Simulation summary

## tetragonal MoMnSr2O6 (I4/mmm)
HSE06 results
theoretical least direct gap: 1.13 eV

## tetragonal Sn4FeMn (I422)
r²SCAN+rVV10 results
formation energy: 0.0 eV/atom

## Na2AsTe2 (P212121)
r²SCAN+rVV10 results
volume: 29 Å³/atom
experiment: volume 29.92 Å³/atom (diffraction)

## orthorhombic HgMg2SeS2 (Cmc21)
r2SCAN results
electronic permittivity by r2SCAN: 5.09

## pyrochlore lanthanum stannate, temperature: 300
HSE06 results
lattice thermal conductivity in its best direction at 300 K by the Boltzmann equation in HSE06: 6.45 W/(m K)
mean lattice thermal conductivity with one isotope of each element at 300 K by the Boltzmann equation in HSE06: 6.49 W/(m K)
share of the heat-carrying phonons' scattering that is by four-phonon collisions at 300 K by the Boltzmann equation in HSE06: 7.0 %
free path beyond which half of the heat is carried at 300 K by the Boltzmann equation in HSE06: 115.5 nm
lattice thermal conductivity along a at 300 K by the Boltzmann equation in HSE06: 6.45 W/(m K)
lattice thermal conductivity along b at 300 K by the Boltzmann equation in HSE06: 6.45 W/(m K)

## Cs4IrO4 (C2/m), temperature: 300, mass of: Cs, mass: 39.1
Boltzmann equation in r²SCAN, with Cs's mass set to 39.1 results
remark: without scattering by spins
mean lattice thermal conductivity at 300 K by the Boltzmann equation in r2SCAN, with one element's mass changed: 1.29 W/(m K)
lattice thermal conductivity in its best direction at 300 K by the Boltzmann equation in r2SCAN, with one element's mass changed: 1.52 W/(m K)
lattice thermal conductivity in its worst direction at 300 K by the Boltzmann equation in r2SCAN, with one element's mass changed: 0.88 W/(m K)
ratio of the best direction's lattice thermal conductivity to the worst's at 300 K by the Boltzmann equation in r2SCAN, with one element's mass changed: 1.72
mean lattice thermal conductivity with one isotope of each element at 300 K by the Boltzmann equation in r2SCAN, with one element's mass changed: 1.29 W/(m K)
lattice thermal conductivity along a at 300 K by the Boltzmann equation in r2SCAN, with one element's mass changed: 1.03 W/(m K)

## tetragonal Ga2Nb3 (P4/mbm)
r2SCAN results
product of λ and the phonons' mean square energy in r2SCAN, with any correction for spin-orbit coupling: 105 meV²
logarithmic mean energy of the phonons that couple in r2SCAN, with any correction for spin-orbit coupling: 19.0 meV

## orthorhombic VMgO3 (Cmcm), (101) surface plane
r2SCAN results
surface energy: 0.9 J/m2

## ZnBeO2 (I-42d)
Boltzmann equation in r²SCAN results
share of the lattice thermal conductivity that is tunnelling between modes at 300 K by the Boltzmann equation in r2SCAN: 1.14 %
ratio of the best direction's lattice thermal conductivity to the worst's at 300 K by the Boltzmann equation in r2SCAN: 1.20
lattice thermal conductivity in its worst direction at 300 K by the Boltzmann equation in r2SCAN: 23.46 W/(m K)
mean width of the phonons, as a share of their frequency, at 300 K by the Boltzmann equation in r2SCAN: 0.89 %
mean lattice thermal conductivity in r2SCAN at 300 K: 26.62 W/(m K)

## tetragonal AgGdTe2 (P-421m), gap: HSE06, wavelength: 589, thickness: 500
an independent-particle absorption spectrum (r²SCAN, shifted to HSE06's gap) results
theoretical height of the onset of absorption above the band gap: 0.34 eV
refractive index at 589 nm: 3.83
birefringence at 589 nm: 0.117

## pyroxene-type GaBiO3
HSE06 results
net magnetic moment: 0.0 μB/atom

## tetragonal Os2ThSi2 (I4/mmm), wavelength: 800, thickness: 10
r²SCAN, for the best-conducting or the mean polarisation results
remark: above a zero of ε1 at 1.93 eV that is too damped to count
energy of the lowest plasmon for the best-conducting or the mean polarisation: 17.72 eV

## chalcopyrite AgAlSe2 (I-42d)
Boltzmann equation in r²SCAN results
share of the lattice thermal conductivity that is tunnelling between modes at 300 K by the Boltzmann equation in r2SCAN: 15.00 %
ratio of the best direction's lattice thermal conductivity to the worst's at 300 K by the Boltzmann equation in r2SCAN: 1.25
lattice thermal conductivity in its worst direction at 300 K by the Boltzmann equation in r2SCAN: 0.72 W/(m K)
mean width of the phonons, as a share of their frequency, at 300 K by the Boltzmann equation in r2SCAN: 4.40 %
mean lattice thermal conductivity at 300 K by the Boltzmann equation in r2SCAN: 0.84 W/(m K)
mean lattice thermal conductivity in r2SCAN at 300 K in grains of 20 nm: 0.53 W/(m K)

## CsTlO2 (P63/mmc)
r²SCANh results
theoretical least direct gap: 2.22 eV
theoretical band gap with spin-orbit coupling: 2.10 eV
density: 8.51 g/cm³

## CaHf3N4 (C2/m)
r²SCAN, with independent particles results
film's extinction coefficient k at 248 nm: 0.93
film's refractive index n at 248 nm: 2.39

## Zn2SnGeP4 (I-4), temperature: 300, mass of: Ge, mass: 28.1
Boltzmann equation in r²SCAN, with Ge's mass set to 28.1 results
share of the lattice thermal conductivity that is tunnelling between modes at 300 K by the Boltzmann equation in r2SCAN, with one element's mass changed: 0.28 %
share of the heat-carrying phonons' scattering that is by four-phonon collisions at 300 K by the Boltzmann equation in r2SCAN, with one element's mass changed: 8.5 %
free path beyond which half of the heat is carried at 300 K by the Boltzmann equation in r2SCAN, with one element's mass changed: 609.9 nm
lattice thermal conductivity along a at 300 K by the Boltzmann equation in r2SCAN, with one element's mass changed: 31.68 W/(m K)
lattice thermal conductivity along b at 300 K by the Boltzmann equation in r2SCAN, with one element's mass changed: 31.68 W/(m K)
lattice thermal conductivity along c at 300 K by the Boltzmann equation in r2SCAN, with one element's mass changed: 29.16 W/(m K)

## orthorhombic NbThC2 (Pnma)
r²SCAN with the coupling to phonons results
Sommerfeld coefficient γ in r2SCAN: 4.04 mJ/(mol K²)

## trigonal NiBiIO6 (P-31c)
r²SCAN+U results
remark: without scattering by spins
lattice thermal conductivity along a at 300 K by the Boltzmann equation in r2SCAN+U: 4.92 W/(m K)
lattice thermal conductivity along b at 300 K by the Boltzmann equation in r2SCAN+U: 4.92 W/(m K)
lattice thermal conductivity along c at 300 K by the Boltzmann equation in r2SCAN+U: 4.24 W/(m K)
lattice thermal conductivity in its best direction at 300 K by the Boltzmann equation in r2SCAN+U: 4.92 W/(m K)
mean lattice thermal conductivity with one isotope of each element at 300 K by the Boltzmann equation in r2SCAN+U: 4.71 W/(m K)

## orthorhombic Cd2MgO3 (Cmc21)
HSE06 results
formation energy: -1.6 eV/atom

## monoclinic Al2Ir3Ti (C2/m)
r2SCAN results
volume: 14 Å³/atom

## orthorhombic AgK2P (Cmcm)
HSE06 results
net magnetic moment: 0.0 μB/atom

## tetragonal Hf3Te2 (I4/mmm)
the Boltzmann equation for a metal (on r²SCAN's electron-phonon coupling, with PBEsol's spin-orbit correction) results
mean free path of electrons at 300 K in r2SCAN, with any correction for spin-orbit coupling: 5.3 nm
phonon-limited resistivity at 300 K in r2SCAN, with any correction for spin-orbit coupling: 63.81 μΩ cm
resistivity at 300 K of a square wire 8 nm wide in r2SCAN, with any correction for spin-orbit coupling: 62.7 μΩ cm
Drude lifetime of the electrons at 300 K in r2SCAN, with any correction for spin-orbit coupling: 8.9 fs
ratio of the highest to the lowest resistivity by direction: 11.31
phonon-limited resistivity at 300 K along the best direction: 44.42 μΩ cm

## rhombohedral Ru2Ba3O9 (R-3m)
r2SCAN results
theoretical band gap: 0.0 eV

## tetragonal SnCd2GeP4 (I-4)
DD-RSH-CAM with spin-orbit coupling results
theoretical excess of the least direct gap over the band gap by DD-RSH-CAM: 0.00 eV